Simulation summary

| Crystal | Symmetry | System | Method | Volume [Å³/atom] | experiment |
|---|---|---|---|---|---|
| SrSn2 | P-3m1 | - | PBEsol | 32 | - |
| ZrKF5 | Immm | -1% biaxial strain in the (001) plane | LDA | 18 | unstrained ZrKF5 (P-1): volume = 13.64 Å³/atom (293 K, diffraction) |